Calculated properties

Crystal & Space group & System & lab value & Theory & Remark & Result \\
\hline
KLi3Br4 & Pm-3m & - & - & PBE+D3 & - & ΔE$_{f}$ -1.89 eV/atom \\
wurtzite InN & P6$_{3}$mc, hexagonal & (0001)-plane biaxial strain: -1.6% & - & DFT (PBEsol) & - & strain perpendicular to the (0001) plane 1.252 % \\
Ru$_{2}$GeSi & P4/mmm, tetragonal & - & - & DFT (r2SCAN) & - & lowest zone-center optical phonon frequency (negative if imaginary) 117.5 1/cm; ρ$_{ab}$ (phonon-limited, 300 K) 4.629 μΩ·cm; e-ph resistivity at 300 K (I ∥ c) 6.143 μΩ·cm; electron-phonon interaction constant lambda 0.169; electronic mean free path ℓ at 300 K 34.41 nm \\
SrMg2N2 & P-3m1 & - & - & DFT (PBEsol) & without LO-TO splitting & highest-frequency Γ mode without LO–TO splitting 486 1/cm \\
Zr$_{2}$TaC$_{3}$ & I4/mmm, tetragonal & - & - & PET-OMAD-S (machine-learned potential) & - & isotropic shear modulus μ (Hill approximation) 159.3 GPa; Hill Young's modulus E$_{H}$ 389.9 GPa; elastic modulus C$_{11}$ 438.1 GPa; elastic modulus C$_{12}$ 189.7 GPa; elastic modulus C$_{13}$ 76.81 GPa; elastic modulus C$_{33}$ 551.5 GPa \\
NaNCO & R3m, rhombohedral & - & - & DFT (PBEsol) & without LO-TO splitting & highest-frequency Γ mode without LO–TO splitting 2282 1/cm \\
AlB2-type NbB2 & P6/mmm & +1% uniaxial strain along [11-20] & - & DFT (PBEsol) & without LO-TO splitting & highest-frequency Γ mode without LO–TO splitting 803 1/cm \\
C15 TaV$_{2}$ & - & - & - & DFT (PBE) & - & density of states within about 0.2 eV of the Fermi energy 1.375 states/eV per atom \\
CdHgS$_{2}$ & Cm, monoclinic & - & - & HSE06@PBE & - & theoretical VBM–CBM gap 1.23 eV \\
half-Heusler ScNiSb & - & (111)-plane biaxial strain: +1% & unstrained ScNiSb (F-43m): thermal conductivity 8.1 W/(m K) (295 K, measured total) & DFT (PBEsol) & - & lowest zone-center optical phonon frequency (negative if imaginary) 197.3 1/cm; mean κ$_{lat}$ (T = 300 K) 13.59 W/mK; κ$_{L}$ perpendicular to c at 300 K 13.33 W/mK; c-axis κ$_{lat}$ at 300 K 14.12 W/mK; average lattice thermal conductivity of the isotopically pure crystal at 300 K 14.01 W/mK \\
HfZr$_{3}$C$_{4}$ & P4/mmm, tetragonal & - & - & DFT (PBEsol) & - & mean atomic volume 12.6 Å^3/atom \\
zinc blende ZnSe & F$\bar{4}$3m, cubic & (001)-plane biaxial strain: -2% & - & AM05 & - & E(ε) − E(0) 4.083 meV/atom; mean in-plane normal stress in the tension-positive convention -1.467 GPa \\
Pd2GeSi & P4/mmm & - & - & PET-OMat-S (machine-learned potential) & - & elastic modulus C$_{11}$ 174.0 GPa; elastic modulus C$_{12}$ 114.6 GPa; elastic modulus C$_{13}$ 82.70 GPa; elastic modulus C$_{33}$ 104.0 GPa; elastic modulus C$_{44}$ -3.03 GPa \\
InTe & Fm-3m & -2% biaxial strain in the (111) plane & unstrained InTe (Fm-3m): volume 29.22 Å³/atom (diffraction) & vdW-DF-C09 & - & mean atomic volume 29.5 Å^3/atom \\
In$_{3}$N$_{2}$As & P3m1, trigonal & - & - & DFT (PBEsol) & - & density of states within about 0.2 eV of the Fermi energy 0.165 states/eV per atom \\
hawleyite (CdS) & - & - & volume 24.81 Å³/atom (diffraction) & MACE-MPA-0 (machine-learned potential) & - & mean atomic volume 26.3 Å^3/atom \\
BAlP2 & P3m1 & - & - & DFT (LDA) & - & theoretical VBM–CBM gap 0.29 eV \\
tetragonal TiH$_{2}$ & - & at p = 7.5 GPa & TiH2 (I4/mmm) at ambient pressure: volume 7.25 Å³/atom (diffraction) & DFT (PBE) & - & mean atomic volume 6.8 Å^3/atom \\
rock salt YSe & Fm$\bar{3}$m, cubic & (001)-plane biaxial strain: +1% & - & DFT (r2SCAN) & - & density of states within about 0.2 eV of the Fermi energy 0.498 states/eV per atom; average band velocity magnitude at E$_{F}$ 8.426 10⁵ m/s; direction-averaged Drude plasma frequency 6.371 eV; ω$_{p}$ (basal plane) 6.339 eV; ω$_{p}$ ∥ c 6.436 eV; ⟨ρλ⟩ (orientational average) 10.86 10⁻¹⁶ Ω m² \\
rorisite (CaFCl) & P4/nmm, tetragonal & - & volume 17.23 Å³/atom (diffraction) & DFT (PBEsol) & - & mean atomic volume 16.6 Å^3/atom \\
Al & Fm-3m & -1.5% biaxial strain in the (001) plane & - & DFT (r2SCAN) & - & ab-plane ρ × λ 5.474 10⁻¹⁶ Ω m²; ρλ product along [001] 5.194 10⁻¹⁶ Ω m² \\
Ga$_{2}$AlP$_{2}$As & P3m1, trigonal & - & - & MACE-MPA-0 (machine-learned potential) & - & bulk modulus B$_{0}$ 82 GPa \\
Sc$_{4}$SbP$_{3}$ & Pm$\bar{3}$m, cubic & - & - & PET-OMAD-S (machine-learned potential) & - & mean atomic volume 19.8 Å^3/atom \\
LaSc$_{3}$P$_{4}$ & Pm$\bar{3}$m, cubic & - & - & DFT (LDA) & - & mean atomic volume 20.0 Å^3/atom \\